First-principles data

DFT-r2SCAN gives CaCuGe [P63/mmc, hexagonal] a volume of 20.6 Å³ per atom. In experiments on CaCuGe (Pna21), the volume is 19.46 Å³/atom (diffraction).